With HSE06, we obtain for Mo5Ru2 (C2/m) (remark: doubtful: it includes the strain energy of another functional's geometry) an energy of formation of 0.3 eV per atom.
Calculations on double perovskite strontium aluminum niobate ((001) biaxial strain, ε = +3%) with LAK (remark: doubtful) yield a hole mass (harmonic mean over directions) of 1.235 m_e.
Calculations on Na2ThAs2 (P-3m1) with MACE-MPA-0 (machine-learned potential) yield a shear modulus (Hill average) of 24.98 GPa, a Young's modulus (Hill average) of 63.71 GPa, an elastic constant C11 of 87.34 GPa, an elastic constant C12 of 36.18 GPa, an elastic constant C13 of 31.44 GPa and an elastic constant C33 of 60.32 GPa.
Calculations on RhPdP (P4/nmm) with SevenNet-l3i5 (machine-learned potential) yield a shear modulus (Hill average) of 32.18 GPa, a Young's modulus (Hill average) of 91.32 GPa, an elastic constant C11 of 223.0 GPa, an elastic constant C12 of 148.5 GPa, an elastic constant C13 of 165.0 GPa and an elastic constant C33 of 325.5 GPa.
With r2SCAN, we obtain for Fe2Mn (Immm) (remark: not the ground state; doubtful) an energy of formation of 0.1 eV per atom.
Calculations on WCo3Si5 (I-4m2) (-0.8% biaxial strain in the (001) plane) with HISS+SOC yield a calculated band gap of 0.0 eV.
With LDA, we obtain for AgPd2Sn4 (R-3m) (remark: doubtful) a density of states within about 0.2 eV of the Fermi level of 0.342 states/eV per atom.
With HSE06, we obtain for Sr2Bi2O7 (C2/m) (remark: doubtful) a hole mass (harmonic mean over directions) of 2.913 m_e.
Calculations on WRu4NiAl2 (R-3m) with r2SCAN+rVV10 yield a density of states within about 0.2 eV of the Fermi level of 0.646 states/eV per atom.
With GFN1-xTB (tight binding), we obtain for ZrSeS (P-4m2) (uniaxially strained by -0.5% along [100]) an energy relative to the unstrained cell of 0.084 meV/atom and a uniaxial stress, positive in tension of -0.208 GPa.
Calculations on double perovskite Ba2YSbO6 (Fm-3m) (+6.75% [110]/[001] shear strain) with HSE06 yield a calculated smallest direct gap of 5.684 eV, an energy relative to the unstrained cell of 16.01 meV/atom and a shear stress of 5.083 GPa.
Calculations on RuPtAl2 (P4/mmm) with vdW-DF2 yield a bulk modulus of 169 GPa.
With HSE12s, we obtain for B2 TaMo a density of states within about 0.2 eV of the Fermi level of 0.611 states/eV per atom and a mean Fermi velocity of 7.855 10⁵ m/s.
Calculations on MnFe8Pd2Ni (Pmm2) (uniaxially strained by -1.2% along [001]) with r2SCAN yield a density of states within about 0.4 eV of the Fermi level of 0.736 states/eV per atom, a spin polarisation near the Fermi level of -58.86 % and a largest spin moment on one atom of 3.190 μB.
With PET-OMat-S (machine-learned potential), we obtain for Al3Sc2In2N7 (I4/mmm) a volume of 11 Å³ per atom.
Calculations on C23H6F10O2S2 (P-1) with rVV10 yield a longest distance from F to its first shell of neighbours of 1.357 Å.
Calculations on Hf3Co6B3Si2Ge (Fmm2) (ε_biax = -2.25% in the (001) plane, all other strains zero) with WC yield a density of states within about 0.4 eV of the Fermi level of 0.510 states/eV per atom.
Calculations on Mo2S3 (P21/m) (+1.5% biaxial strain in the (001) plane) with PET-MAD-S 1.6 (machine-learned potential) yield a volume of 17 Å³ per atom. As measured, unstrained Mo2S3 (P21/m) has a volume of 16.48 Å³/atom (diffraction).
Calculations on ReSnTeS2Se (Cm) ((010) biaxial strain, ε = -1.5%) with PBEsol yield a volume of 23 Å³ per atom.
With PBEsol, we obtain for rhombohedral LaCuO3 (ε_biax = +1% in the (0001) plane, all other strains zero) (remark: doubtful) a mean in-plane stress, positive in tension of 3.740 GPa.
With r2SCAN, we obtain for Ga3N2P (R32) a mean electron mass of 0.25 electron masses.
Calculations on AgCdSbS4 (I-4) with RS-DDH yield a calculated band gap of 2.3 eV.
With PBEsol, we obtain for FeCoNi6 (Cmcm) (ε_biax = +1% in the (010) plane, all other strains zero) a density of states within about 0.4 eV of the Fermi level of 1.114 states/eV per atom, a spin polarisation near the Fermi level of -66.38 %, a largest spin moment on one atom of 2.853 μB, an energy relative to the unstrained cell of 3.061 meV/atom and a mean in-plane stress, positive in tension of 4.594 GPa.
Calculations on Mg6TiO8 (Fm-3m) with LAK (remark: doubtful) yield a mean electron mass of 3.16 electron masses.